Q: What does DD-RSH-CAM give for GaAl3P2Sb2 [Amm2] (uniaxially strained by -3% along [001], zero transverse strain)?
A: The calculated minimum direct band gap is 1.133 eV.

Q: What does AM05 give for C15 YAl2?
A: The atomic volume is 19.8 Å³/atom.

Q: What does rSCAN give for SrTlO6I [P312]?
A: The atomic volume is 15.3 Å³/atom.

Task: estimate the GW (G₀W₀@PBE) result for 2H-TaS2 [P63/mmc].
Answer: near-Fermi-level density of states (DOS, window half-width ≈ 0.2 eV) 0.733 states/eV per atom

Q: What does vdW-DF-C09 give for SnMg3O4 [R-3m]?
A: The calculated electronic band gap is 0.64 eV.

Q: What does vdW-DF-cx give for Ir3NiSi2 [Ibam]?
A: The near-Fermi-level density of states (DOS, window half-width ≈ 0.4 eV) is 0.669 states/eV per atom.

Q: What does LAK give for Ru3Ni2Al5 [P2/m] (under biaxial strain of +0.75% in the (001) plane)?
A: The near-Fermi-level density of states (DOS, window half-width ≈ 0.2 eV) is 0.216 states/eV per atom.

Q: What does SCAN+rVV10 give for Co9AgCu2 [P-1] (under biaxial strain of -1.5% in the (001) plane)?
A: The net magnetic moment μ is 1.40 μB/atom.

Q: What does MS1 give for Zr2PdSi2 [Immm] (+3% [010] uniaxial strain)?
A: The calculated electronic band gap is 0.00 eV.

Q: What does B1WC give for Cd4Zn6TeS3Se6 [Pm]?
A: The calculated electronic band gap is 1.71 eV.

Q: What does r2SCAN meta-GGA give for HgZn3SSe3 [Cm] (under biaxial strain of +1.2% in the (001) plane)?
A: The calculated electronic band gap is 1.02 eV.

Task: estimate the r2SCAN meta-GGA result for Y2Co8SiGe [Immm].
Answer: net magnetic moment μ 1.05 μB/atom

Q: What does r²SCAN+D3(BJ) give for NaC9H7O7 [P-1] (-1% uniaxial strain along [001]) (remark: without LO-TO splitting)?
A: The highest-frequency Γ mode without LO–TO splitting is 3590 cm^-1.

Q: What does SCAN give for Ru5CoNi2 [I4/mmm] (external pressure of 16 GPa)?
A: The near-Fermi-level density of states (DOS, window half-width ≈ 0.2 eV) is 0.963 states/eV per atom, the spin polarization near the Fermi level is 0.65 % and the largest local magnetic moment (spin contribution) is 1.665 μ_B.

Q: What does DFT-LDA give for β-quartz GeO2 [P6222]?
A: The CBM effective mass is 0.59 m_e.

Experimentally, BN (hexagonal (layered), P63/mmc) has a smallest direct gap of 6.42 eV (film, 300 K, photocurrent excitation spectroscopy).
Q: What does TASK give for BN [Fmm2] (+3% shear strain between [100] and [010]) (remark: doubtful: the k-points may have missed a band edge, or a crossing of bands)?
A: The calculated minimum direct band gap is 6.114 eV.

Q: What does PET-OMat-S+D3(BJ) (machine-learned potential) give for C5H9NO3S [P1]?
A: The lowest optical-branch frequency at the BZ center (negative for an imaginary mode) is 51.22 cm^-1.

Q: What does PET-OMat-S (machine-learned potential) give for Fe3CoPt4Ni4 [Pmm2] ([001], [100] shear strain component = +1.8%)?
A: The E_strain is 1.610 meV per atom and the shearing stress (τ) is 2.237 GPa.

Task: estimate the HSE06 hybrid DFT result for MgLuNi2P2 [P-3m1].
Answer: calculated electronic band gap 0.00 eV

Task: estimate the vdW-DF2 result for SrCuCrS3 [P21/m] (↑↑ spin arrangement).
Answer: atomic volume 20.7 Å³/atom

Q: What does PBEsol+SOC give for MnPdPtO6 [P-31c] (spins alternating (0001) planes)?
A: The net magnetic moment μ is 0.00 μB/atom.

Q: What does r2SCAN meta-GGA give for CrGaBr2F [P4/mmm] (spins ferromagnetic) (remark: doubtful: it includes the strain energy of another functional's geometry)?
A: The formation enthalpy is -1.36 eV atom⁻¹.

Task: estimate the DFT (PBEsol) result for MgCd3Se3Te [Pmm2] (under biaxial strain of +0.5% in the (001) plane).
Answer: calculated electronic band gap 0.00 eV

Task: estimate the PBEsol+DMFT result for Mg2PdO3 [Immm] ([100], [010] shear strain component = +6.75%).
Answer: largest screened d-shell local moment in the paramagnetic phase 1.617 μ_B and maximum short-time (τ = 0) d-shell moment 1.709 μ_B